First-principles data

Task: estimate the HSE06+D3(BJ) result for rhombohedral CdGeILa [No. 166].
Answer: calculated band gap 1.2 eV

Task: estimate the r2SCAN+rVV10 result for triclinic C₁₈H₁₂N₄ [No. 2].
Answer: calculated band gap 1.8 eV

As measured, Cu2ZnGeS4 (Pmn21) has a = 7.509, b = 6.479, c = 6.192 Å (powder, on the paper's own axes) and a density of 4.35 g/cm³ (orthorhombic).
Task: estimate the r²SCAN result for wurtzite-stannite Cu2ZnGeS4 [Pmn21].
Answer: lattice constant a 7.416 Å, lattice constant b 6.478 Å, lattice constant c 6.169 Å, density 4.408 g/cm³, mean distance to the nearest neighbour 2.263 Å and shortest distance from Cu to its first shell of neighbours 2.274 Å

Q: What does r²SCAN give for Ta4Ga3Al [Pmm2] (+1% uniaxial strain along [001])?
A: The lattice constant a is 3.454 Å, the lattice constant b is 3.764 Å, the lattice constant c is 10.04 Å, the density is 12.22 g/cm³, the mean distance to the nearest neighbour is 2.533 Å and the shortest distance from Ga to its first shell of neighbours is 2.424 Å.

Task: estimate the WC result for orthorhombic AlAuSr [No. 62] (remark: doubtful: it includes the strain energy of another functional's geometry).
Answer: formation energy -0.7 eV per atom

Task: estimate the MACE-MPA-0 (machine-learned potential) result for Ti2Co6B [Fm-3m].
Answer: longitudinal speed of sound in a polycrystal 6.111 km/s, transverse speed of sound in a polycrystal 3.214 km/s and elastic Debye temperature 480.4 K

Q: What does HSE06 give for orthorhombic AgGaS₄Zn₂ [No. 39]?
A: The calculated band gap is 1.9 eV.

Q: What does PBEsol give for monoclinic Li₄NiPtSe₄ [No. 8] (remark: doubtful: the gap is so narrow that the bands may be inverted)?
A: The mean electron effective mass is 0.52 electron masses.